Task: estimate the PET-MAD-S 1.6 (machine-learned potential) result for the Pd-Al compound PdAl (P2$_{1}$3) (+2% biaxial strain in the (001) plane, other dimensions held).
Answer: lowest optical phonon frequency at Γ (imaginary shown as negative) 110.5 cm⁻¹

Task: estimate the PET-OMat-S (machine-learned potential) result for the lead magnesium platinum telluride Pb$_{3}$MgPtTe$_{5}$ (R3m).
Answer: lowest optical phonon frequency at Γ (imaginary shown as negative) 28.64 cm⁻¹

Q: What does r2SCAN meta-GGA give for the gallium rhodium fluoride GaRhF$_{6}$ (R$\bar{3}$) (on the lattice of InRhF6)?
A: The lowest optical phonon frequency at Γ (imaginary shown as negative) is 116.7 cm⁻¹, the ε$_{∞}$ (isotropic average) is 2.889 and the orientationally averaged refractive index in the long-wavelength limit is 1.700.

Task: estimate the EAM (force field) result for the Ta-W-Ti compound Ta$_{3}$W$_{4}$Ti (Pmm2).
Answer: lowest optical phonon frequency at Γ (imaginary shown as negative) 85.46 cm⁻¹

Task: estimate the DFT (PBEsol) result for CdZn$_{2}$SSe$_{2}$ (Cm).
Answer: lowest optical phonon frequency at Γ (imaginary shown as negative) 51.05 cm⁻¹

Q: What does DFT (PBEsol) give for rock-salt InAs (Fm-3m) (-2% biaxial strain in the (001) plane)?
A: The lowest optical phonon frequency at Γ (imaginary shown as negative) is 101.5 cm⁻¹.

Q: What does DFT (PBEsol) give for the Sc-Ni-Zn compound Sc$_{3}$Ni$_{2}$Zn (P4/mmm)?
A: The lowest optical phonon frequency at Γ (imaginary shown as negative) is 94.29 cm⁻¹.

Q: What does HISS give for D019 Fe3Ga (P63/mmc) (remark: doubtful)?
A: The lowest optical phonon frequency at Γ (imaginary shown as negative) is -506.8 cm⁻¹.

Task: estimate the HSE06+D3(BJ) result for the indium lead sulfide InPbS$_{3}$ (P$\bar{3}$1m).
Answer: lowest optical phonon frequency at Γ (imaginary shown as negative) 25.43 cm⁻¹

Q: What does PET-OMAD-S (machine-learned potential) give for Pb$_{3}$CdS$_{2}$Se$_{2}$ (R3m) (-3% uniaxial strain along [11-20])?
A: The lowest optical phonon frequency at Γ (imaginary shown as negative) is 38.21 cm⁻¹.

Task: estimate the r2SCAN meta-GGA result for InGaNAs (R3m) (-3% biaxial strain in the (0001) plane, other dimensions held).
Answer: lowest optical phonon frequency at Γ (imaginary shown as negative) 28.51 cm⁻¹

Task: estimate the r2SCAN meta-GGA result for Rb2CsRhF6 (Fm-3m).
Answer: lowest optical phonon frequency at Γ (imaginary shown as negative) -90.40 cm⁻¹

Q: What does SevenNet-l3i5 (machine-learned potential) give for rock-salt scandium monoselenide (+1.5% biaxial strain in the (110) plane)?
A: The lowest optical phonon frequency at Γ (imaginary shown as negative) is 208.7 cm⁻¹.

Task: estimate the DFT (PBEsol) result for Rb$_{2}$TlPO$_{4}$ (Imm2) (on the lattice of K2TlPO4).
Answer: lowest optical phonon frequency at Γ (imaginary shown as negative) 46.23 cm⁻¹, ε$_{∞}$ (isotropic average) 3.415 and orientationally averaged refractive index in the long-wavelength limit 1.848

Q: What does PET-OMat-S (machine-learned potential) give for the nickel molybdenum oxide NiMoO$_{3}$ (R$\bar{3}$) (+2% biaxial strain in the (0001) plane) (remark: doubtful: it relaxed to a cell whose proportions differ from the given one's by over 8%)?
A: The lowest optical phonon frequency at Γ (imaginary shown as negative) is 29.53 cm⁻¹.

Q: What does PET-MAD-S 1.6 (machine-learned potential) give for the lead tantalum oxide PbTaO$_{3}$ (Pm$\bar{3}$m)?
A: The lowest optical phonon frequency at Γ (imaginary shown as negative) is 56.34 cm⁻¹.

Q: What does DFT (PBEsol) give for the lutetium silver sulfide LuAgS$_{2}$ (C2)?
A: The lowest optical phonon frequency at Γ (imaginary shown as negative) is 46.59 cm⁻¹, the ε$_{∞}$ (isotropic average) is 8.351, the orientation-averaged phonon thermal conductivity at 300 K is 1.452 W m-1 K-1, the directionally averaged lattice thermal conductivity at 300 K without isotope scattering is 1.454 W m-1 K-1 and the orientationally averaged refractive index in the long-wavelength limit is 2.890.

Q: What does DFT (PBEsol) give for CdHgSe2 (Cm) (+0.75% biaxial strain in the (001) plane)?
A: The lowest optical phonon frequency at Γ (imaginary shown as negative) is 22.03 cm⁻¹.

When Cu3SbS4 (I-42m) is measured, the thermal conductivity is 2.7 W/(m K) (300 K) and the thermal conductivity is 3.96 W/(m K) (polycrystal, 300 K).
Task: estimate the r2SCAN meta-GGA result for famatinite Cu3SbS4 (I-42m).
Answer: lowest optical phonon frequency at Γ (imaginary shown as negative) 73.16 cm⁻¹, orientation-averaged phonon thermal conductivity at 300 K 6.415 W m-1 K-1, lattice thermal conductivity perpendicular to the c axis at 300 K 6.698 W m-1 K-1, lattice contribution to the c-axis thermal conductivity at 300 K 5.849 W m-1 K-1 and directionally averaged lattice thermal conductivity at 300 K without isotope scattering 6.461 W m-1 K-1

Task: estimate the r2SCAN+rVV10 result for MoVSe$_{2}$Te$_{2}$ (P3m1).
Answer: lowest optical phonon frequency at Γ (imaginary shown as negative) 22.94 cm⁻¹

Task: estimate the PET-OMat-S (machine-learned potential) result for Ru2Ge3 (P-4c2) (+3% biaxial strain in the (001) plane).
Answer: lowest optical phonon frequency at Γ (imaginary shown as negative) -38.53 cm⁻¹

Task: estimate the r2SCAN meta-GGA result for the vanadium silicide V$_{2}$Si (I4/mcm).
Answer: lowest optical phonon frequency at Γ (imaginary shown as negative) 141.3 cm⁻¹

Task: estimate the DFT (PBEsol) result for Sn3S2Se (Immm) (on the lattice of Pb3S2Se).
Answer: lowest optical phonon frequency at Γ (imaginary shown as negative) -86.61 cm⁻¹

Task: estimate the r2SCAN meta-GGA result for HgZn4SeTe4 (Cm) (+0.75% biaxial strain in the (001) plane).
Answer: lowest optical phonon frequency at Γ (imaginary shown as negative) 27.05 cm⁻¹

Q: What does DFT (PBEsol) give for the cadmium mercury zinc sulfide Cd$_{2}$HgZn$_{3}$S$_{6}$ (P3m1) (-1% biaxial strain in the (10-10) plane)?
A: The lowest optical phonon frequency at Γ (imaginary shown as negative) is 22.67 cm⁻¹.

Task: estimate the PET-OMAD-S (machine-learned potential) result for MgRuPdIn (F-43m) (-1.6% biaxial strain in the (111) plane).
Answer: lowest optical phonon frequency at Γ (imaginary shown as negative) 153.3 cm⁻¹

Task: estimate the HSE06 hybrid DFT result for the Y-Ag compound YAg$_{5}$ (F$\bar{4}$3m).
Answer: lowest optical phonon frequency at Γ (imaginary shown as negative) 41.45 cm⁻¹

Task: estimate the HISS result for CsBa$_{2}$O$_{6}$At (R$\bar{3}$).
Answer: lowest optical phonon frequency at Γ (imaginary shown as negative) 66.77 cm⁻¹

Task: estimate the DFT (PBEsol) result for the platinum zinc silicide PtZnSi (P4/nmm).
Answer: lowest optical phonon frequency at Γ (imaginary shown as negative) 79.96 cm⁻¹, phonon-induced electrical resistivity parallel to the basal plane at 300 K 15.59 micro-ohm cm, ρ$_{c}$ (phonon-limited, 300 K) 24.56 micro-ohm cm, λ$_{ep}$ 0.837 and electronic mean free path at T = 300 K 5.886 nm

Task: estimate the HSE06 hybrid DFT result for potassium hexafluorotantalate (Fm$\bar{3}$m) (on the lattice of RbTaF6).
Answer: lowest optical phonon frequency at Γ (imaginary shown as negative) 46.80 cm⁻¹

Q: What does DFT (PBEsol) give for the magnesium hafnium oxide Mg$_{6}$HfO$_{8}$ (Fm$\bar{3}$m)?
A: The lowest optical phonon frequency at Γ (imaginary shown as negative) is 148.2 cm⁻¹, the ε$_{∞}$ (isotropic average) is 3.409, the orientationally averaged refractive index in the long-wavelength limit is 1.846 and the birefringence (n$_{e}$ − n$_{o}$) is 0.000.

Q: What does PET-OMat-S (machine-learned potential) give for the lutetium carbide Lu$_{3}$C (Immm) (on the lattice of Y3C)?
A: The lowest optical phonon frequency at Γ (imaginary shown as negative) is 82.25 cm⁻¹.